Calculated properties

Calculations on Ga₂HfZr₃ (Fmm2, no. 42) with HSE yield a density of states within about 0.2 eV of the Fermi level of 0.761 states/eV per atom.
Calculations on HfSSe₅V₂ (P3m1, no. 156) with GGA-PBEsol yield a density of states within about 0.2 eV of the Fermi level of 0.417 states/eV per atom, a spin polarisation near the Fermi level of 66.67 % and a largest spin moment on one atom of 1.484 μB.
Calculations on GeSn₇ (Cm, no. 8) with vdW-DF-cx yield a density of states within about 0.2 eV of the Fermi level of 0.088 states/eV per atom.
Calculations on HfWZn₄ (F4̄3m, no. 216) with r²SCAN yield a density of states within about 0.2 eV of the Fermi level of 0.422 states/eV per atom.
With DFT-LDA, we obtain for N₃OTi₄ (Cmmm, no. 65) a density of states within about 0.2 eV of the Fermi level of 0.381 states/eV per atom.
With r2SCAN+D3(BJ), we obtain for Au₂GeHgTe₄ (I4̄2m, no. 121) a density of states within about 0.2 eV of the Fermi level of 0.111 states/eV per atom.
With r²SCAN, we obtain for CuMnAs (P4/nmm) (-3% biaxial strain in the (001) plane, other dimensions held) (remark: not the ground state; doubtful: it relaxed to a cell whose proportions differ from the given one's by over 8%) a density of states within about 0.2 eV of the Fermi level of 0.429 states/eV per atom, a spin polarisation near the Fermi level of -26.55 %, a largest spin moment on one atom of 4.028 μB, an energy relative to the unstrained cell of 16.08 meV/atom and a mean in-plane stress, positive in tension of -5.727 GPa. When CuMnAs (tetragonal Cu2Sb type, P4/nmm) is measured, the ordered moment is 3.6 μB (film, for Mn, 300 K, neutron diffraction).
Calculations on As₂EuMg₂ (P3̄m1, no. 164) (-0.5% biaxial strain in the (0001) plane) with r²SCAN yield a density of states within about 0.2 eV of the Fermi level of 0.778 states/eV per atom, a spin polarisation near the Fermi level of 99.91 %, a largest spin moment on one atom of 6.911 μB, an energy relative to the unstrained cell of 0.493 meV/atom and a mean in-plane stress, positive in tension of -0.644 GPa.